ferroelectric LiNbO3 (R3c), +1.2% uniaxial strain along [0001] by GGA-PBE => unit-cell parameter a 5.171 Å, c lattice constant 14.17 Å, volumetric mass density 4.489 g/cm3, average distance from each atom to its closest neighbor 1.923 Å, min. Li–1NN distance 2.082 Å, maximum first-shell bond length around lithium 2.268 Å; vs observed: unstrained LiNbO3 (point group 3m, R3c): density = 4.7 g/cm³ (single crystal); unstrained LiNbO3 (rhombohedral perovskite, R3c): a = 5.138, c = 13.848 Å
Hg3S2Se (P-3m1) by GGA-PBE => volume per atom 22.7 Å³/atom
rock-salt ZrN (Fm-3m), +0.8% biaxial strain in the (001) plane by WC => density of electronic states g(E) within roughly 0.2 eV on either side of the Fermi level 0.332 states/eV per atom, ⟨v_F⟩ 10.21 10⁵ m/s, strain energy 3.188 meV/atom, ⟨σ_∥⟩ (tension positive) 5.172 GPa
hexagonal V5Si3 by GGA-PBE => volumetric mass density 5.313 g/cm3, average distance from each atom to its closest neighbor 2.449 Å, unit-cell parameter a 7.112 Å, c lattice constant 4.836 Å, average distance from the V site to its first coordination shell 2.749 Å; vs observed: density = 5.27 g/cm³ (hexagonal, stabilized by carbon, boron or nitrogen), a = 7.135, c = 4.842 Å (hexagonal, Mn5Si3 type, phase marked (C) in the table)
GaAlP2 (P3m1), -2% uniaxial strain along [11-20] by GGA-PBEsol (remark: without LO-TO splitting) => highest Γ-point phonon frequency 442 1/cm
VW (I41/amd) by GGA-PBEsol (remark: doubtful) => density of electronic states g(E) within roughly 0.4 eV on either side of the Fermi level 0.863 states/eV per atom
YAlGa2N4 (I-4), -1.6% uniaxial strain along [001] by GGA-PBEsol => electron effective mass 0.25 m_0
HfZrTi2O8 (Pmm2), +2.4% uniaxial strain along [001] by MACE-MPA-0+D3(BJ) (machine-learned potential) (remark: without LO-TO splitting) => highest Γ-point phonon frequency 643 1/cm
CoTe, 2D form by LDA => calculated VBM–CBM gap 0.00 eV
Ge2N2O (Cmc21) by HSE03 => calculated min. direct gap 3.864 eV
TaReMo2P4 (Pmm2), +2% biaxial strain in the (001) plane by r²SCAN => density of electronic states g(E) within roughly 0.2 eV on either side of the Fermi level 0.395 states/eV per atom
LiZnP (F-43m) by GGA-PBEsol (remark: without LO-TO splitting) => highest Γ-point phonon frequency 379 1/cm; vs observed: highest zone-centre phonon = 363 cm⁻¹ (Raman scattering)
Ga2SeS, sheet by PET-MAD-S 1.6 (machine-learned potential) (remark: without LO-TO splitting) => highest Γ-point phonon frequency 349 1/cm
Ti2AgAl5 (P2) by PET-OMat-S (machine-learned potential) => formation enthalpy -0.16 eV per atom
WTi3Si3Ge (Pm), +2.4% biaxial strain in the (001) plane, other dimensions held by PET-OMat-S (machine-learned potential) => strain energy 15.63 meV/atom, ⟨σ_∥⟩ (tension positive) 6.360 GPa
TaN (P63/mmc) by GGA-PBE => bulk modulus B 337 GPa; vs observed: TaN (P-6m2): bulk modulus = 351 GPa (powder, in situ high-pressure X-ray diffraction)
PbFe2TiO6 (R3) by GGA-PBE => volumetric mass density 6.560 g/cm3, average distance from each atom to its closest neighbor 1.997 Å, unit-cell parameter a 5.331 Å, c lattice constant 14.28 Å, avg. NN distance at the Ti site (6 neighbors) 2.005 Å
ordered Cd0.5Hg0.5S (P3m1), -2% uniaxial strain along [0001] by GGA-PBEsol => volume per atom 25.0 Å³/atom
Si7C4Ge3 (R3m), -2.25% biaxial strain in the (0001) plane by GFN1-xTB (tight binding) => density of electronic states g(E) within roughly 0.4 eV on either side of the Fermi level 0.241 states/eV per atom
CaHg2Sb2 (I4/mmm), at 4 GPa by revPBE => calculated VBM–CBM gap 0.00 eV
SiGe5N8 (Pm), -0.5% uniaxial strain along [010] by PET-MAD-S 1.6 (machine-learned potential) => volume per atom 11.9 Å³/atom
HfTiC (R3m), -1% biaxial strain in the (0001) plane by GGA-PBE => volume per atom 14.6 Å³/atom
CuCd (Pm-3m), +0.5% biaxial strain in the (001) plane by PET-OMat-S (machine-learned potential) => volume per atom 16.3 Å³/atom
In2Ga3PSb4 (R3m), -3% biaxial strain in the (10-10) plane by PET-MAD-S 1.6 (machine-learned potential) => volume per atom 28.5 Å³/atom
MoSTe, 2D form, +2% uniaxial strain along a shortest lattice vector, other dimensions held by PBEsol+D3(BJ) (remark: doubtful) => ionization energy 5.92 eV
Li3FeN2 (Ibam), +1.8% shear strain between [001] and [100] by rSCAN => net magnetic moment μ 0.39 μ_B/atom
Ni2SiO4 (Fd-3m), spins ferromagnetic by LDA (remark: doubtful: it includes the strain energy of another functional's geometry) => formation enthalpy -1.75 eV per atom; vs observed: Ni2SiO4 (spinel, Fd-3m): formation enthalpy = -328 kcal/mol (298 K)
CsPbBr2I (Amm2), -1.5% uniaxial strain along [100] by GGA-PBEsol => maximum first-shell bond length around iodine 3.167 Å, average lateral strain 0.303 %
KCoO2 (Cmme), -2% biaxial strain in the (110) plane by GGA-PBEsol (remark: doubtful) => electron effective mass 3.50 m_0
NbRuCuAl (Pmmm) by LDA => density of electronic states g(E) within roughly 0.2 eV on either side of the Fermi level 0.523 states/eV per atom, ⟨v_F⟩ 5.055 10⁵ m/s
ordered W0.25Mo0.75S2 (Pmm2), +1% biaxial strain in the (010) plane by PBE+D3(BJ) => harmonic mean of the directional hole effective masses 0.660 m_0, strain energy 3.034 meV/atom, ⟨σ_∥⟩ (tension positive) 2.870 GPa
HfZr2MoO8 (P-4m2) by vdW-DF-C09 => max. atomic spin moment m_s 1.650 Bohr magnetons